trigonal AlFeMn (P-3m1), spin-paired calculation | r2SCAN meta-GGA | formation energy 0.17 eV/atom
cubic BaZrO3 (Pm-3m) | r2SCAN meta-GGA | density 6.18 g/cm³ | energy above competing phases -52 meV/atom | cohesive energy 6.85 eV/atom; vs experimental value: density 6.26 g/cm³ (cubic, theoretical (X-ray) density)
tetragonal Au2LaSi2 (I4/mmm) | r2SCAN meta-GGA | volume 19.6 Å³/atom; vs experimental value: volume 19.15 Å³/atom (diffraction)
Ruddlesden–Popper V2Sr3O7 | r2SCAN+U (remark: the magnetic order is undecided) | largest atomic moment 0.75 μB | magnetisation 0.00 T
β-K2Te2 | r2SCAN+rVV10 | shear modulus 7 GPa | Young's modulus 19 GPa
trigonal Ca2MgC3O9 (P31c) | diffusion Monte Carlo on cohesion (with LDA's fixed nodes, against r2SCAN) | correction by diffusion Monte Carlo to the cohesive energy -0.10 eV per atom
tetragonal Mn5SiB2 (I4/mcm) | r2SCAN meta-GGA | formation energy -0.35 eV/atom
orthorhombic V2Ni3O8 (Cmce) | r2SCAN meta-GGA (remark: the magnetic order is undecided) | net magnetic moment 0.15 μB/atom
(021)-oriented orthorhombic Zn3Ni2Sc3 surface (Cmcm), spin-paired calculation | r2SCAN meta-GGA | work function 3.65 eV
monoclinic Co2Mn5 (C2/m) | r2SCAN meta-GGA | formation energy -0.09 eV/atom
(10-17)-oriented rhombohedral BiNaSe2 surface (R-3m) | r2SCAN+rVV10 | surface energy 0.47 J/m2
spinel Fe2MnO4 | r2SCANh | band gap by r2SCANh 1.19 eV | excess of the least direct gap over the band gap by r2SCANh 0.00 eV; vs experimental value: Fe2MnO4 (Fd-3m): optical gap 1.5 eV (nanostructure, 6 nm, diffuse reflectance)
(210)-oriented epsilon-FeSi surface | r2SCAN meta-GGA | work function 4.72 eV
orthorhombic LiSi2P3 (Cmc21) | LAK | volume 19.4 Å³/atom
monoclinic Cu2SiSe3 (Cc) | an optimally tuned hybrid (PBE-based, with a spin-orbit correction) | computed excess of the least direct gap over the band gap, by the optimally tuned hybrid 0.00 eV
(111)-oriented orthorhombic RhNi2Sc6 surface (Immm), spin-paired calculation | r2SCAN meta-GGA | surface energy 1.51 J/m2